Simulation summary

crystal; space group; case; method; remark; result; observed
tetragonal Hf2NbCN2(1 1 0) slab; I4mm, no. 107; 11.2 Å film; vdW-DF3-opt1; -; density of states within about 0.2 eV of the Fermi level 0.325 states/eV per atom; -
θ-TaN; P-6m2; Nb substituting for Ta, 12.5% Nb; DFT-r2SCAN; -; density of states within about 0.4 eV of the Fermi level 0.045 states/eV per atom; -
trigonal Nb5WC3; P3m1, no. 156; -; DFT-r2SCAN; -; "lattice constant a 3.121 Å; lattice constant c 14.74 Å"; -
monoclinic Ru2Si(0 0 1) slab; C2/m, no. 12; 5.4 Å film; DFT-r2SCAN; -; density of states within about 0.2 eV of the Fermi level 0.912 states/eV per atom; -
monoclinic K3LiIrO4; C2/c, no. 15; -; DFT-r2SCAN; -; largest spin moment on one atom 1.372 μB; -
stannite Cu2CdSiTe4; -; Cd-site Hf, 1 in 4; r2SCAN+rVV10; doubtful: it includes the strain energy of another functional's geometry; substitution energy 1.07 eV; -
monoclinic CdZn4Se4Te; Cm, no. 8; neutral Li interstitial, 30-atom cell, from the pure elements; DFT-r2SCAN; -; formation energy 0.22 eV; -
cubic Ta4CuTe4Se4; F-43m, no. 216; neutral Se-on-Te antisite defect, 52-atom cell, from the pure elements; DFT-HSE06; doubtful: it includes the strain energy of another functional's geometry; formation energy -0.33 eV; -
trigonal Ni5AgIn9; P31m, no. 157; In-site Cd (next to 1 Ag, 6 In and 4 Ni), 5.56% Cd; SCAN+rVV10; -; density of states within about 0.4 eV of the Fermi level 0.313 states/eV per atom; -
rhombohedral Cd4ZnSSe4; R3m, no. 160; -; DFT-r2SCAN; -; hole mass (harmonic mean over directions) 0.294 m_e; -
hexagonal Zr3Co2Cu3(10-10) slab; P-62m, no. 189; 5.7 Å film; EAM (force field); -; surface energy 2.33 J/m²; -
triclinic Sc2BiSbTe6; P1, no. 1; -; r2SCAN0; -; "calculated widest gap near the Fermi level 1.930 eV; calculated gap between filled and empty levels 1.930 eV"; -
Ca2FeN2; C2/m; (001) surface, 22.5 Å film; DFT-PBEsol; not the ground state; electron affinity 1.69 eV; -
YFe4Ge2; P42/mnm; -; DFT-r2SCAN; -; "density of states within about 0.4 eV of the Fermi level 0.667 states/eV per atom; spin polarisation near the Fermi level -22.02 %; largest spin moment on one atom 2.397 μB"; YFe4Ge2 (Pnnm): ordered moment = 0.63 μB (polycrystal, for Fe, 1.5 K, neutron powder diffraction)
monoclinic PtTeSe4; C2/m, no. 12; isolated sheet, 3 layers; EV93; doubtful: so small a gap may close between the k-points; calculated band gap 0.09 eV; -
monoclinic Sn6AsTe3S2(0 1 0) slab; C2/m, no. 12; 12.7 Å film; DFT-PBEsol; -; work function 4.57 eV; -
Nb5In2; C2/m; (100) surface, 5.0 Å film; DFT-HSE06; doubtful; density of states within about 0.2 eV of the Fermi level 0.894 states/eV per atom; -
BaMn2Ge2; I4/mmm; (100) surface, 4.0 Å film; SOGGA; -; calculated band gap 0.00 eV; -
BiSF; P3m1; sheet, 2 layers; PET-MAD-S 1.6+D3(BJ) (machine-learned potential); -; cleavage energy 0.47 J/m²; -
monoclinic Pt3Al4; C2/m, no. 12; -; DFT-r2SCAN; doubtful: the cells may differ in a second way, such as a distortion that only some of them made, so their differences needn't come from the stated change; "lattice constant a 7.466 Å; lattice constant b 4.199 Å; lattice constant c 7.410 Å"; -
trigonal TaMoS2Te2; P3m1, no. 156; S-site Se (site 2 of 4), 1 in 12; rVV10; -; "lattice constant a 3.477 Å; lattice constant c 26.69 Å; mean distance from the doped site to its 3 nearest neighbours 2.631 Å; change in volume per atom 0.552 %"; -
CsRbNaAs; P63mc; -; DFT-HSE06; -; "density 3.344 g/cm³; mean distance to the nearest neighbour 3.399 Å; lattice constant a 5.420 Å; lattice constant c 12.35 Å; mean distance from Rb to its 11 nearest neighbours 3.779 Å; mean distance from Cs to its 11 nearest neighbours 3.828 Å"; -
orthorhombic InAlPAs; I212121, no. 24; -; DFT-HSE06; -; "calculated widest gap near the Fermi level 2.046 eV; calculated gap between filled and empty levels 2.046 eV"; -
rhombohedral Ba2NH; R3m, no. 160; N-site C, 1 in 7; DFT-HSE06; -; "calculated widest gap near the Fermi level 1.272 eV; calculated gap between filled and empty levels 1.272 eV; net spin moment of the cell 1 μB; largest spin moment on one atom 0.331 μB"; -
MgCu2SiS4; Pmn21; Lu substituting for Mg, 1 in 4; DFT-PBEsol; -; substitution energy 0.42 eV; -
rhombohedral CoMnO3; R-3, no. 148; Mn-site Fe, 1 in 8; DFT-r2SCAN; doubtful; largest spin moment on one atom 3.827 μB; -
monoclinic ordered ZnS0.5Se0.5; Pm, no. 6; S-site Cl (site 1 of 3), 1 in 6; DFT-r2SCAN; -; substitution energy 1.86 eV; -
trigonal Co2Pd3Ni(11-20) slab; P3m1, no. 156; 3.9 Å film; DFT-r2SCAN; -; "density of states within about 0.2 eV of the Fermi level 0.936 states/eV per atom; spin polarisation near the Fermi level -59.94 %; largest spin moment on one atom 2.221 μB"; -
cubic UAs; Fm-3m, no. 225; -; DFT-PBEsol; -; "density of states within about 0.4 eV of the Fermi level 2.850 states/eV per atom; spin polarisation near the Fermi level 71.46 %; largest spin moment on one atom 1.865 μB"; ordered moment = 2.25 μB (for U, low-temperature ordered state)
BaGeOsO6; P312; (11-20) surface, 10.3 Å film; DFT-HSE06; -; calculated band gap 1.97 eV; -
HfPt2Se3Te3; Cm; sheet, 1 layer; optB88-vdW; doubtful; ionization potential 4.75 eV; -
rhombohedral YScO3; R3, no. 146; Sc-site Pb (site 2 of 2), 1 in 8; DFT (LDA); -; "net spin moment of the cell 0.998 μB; largest spin moment on one atom 0.200 μB"; -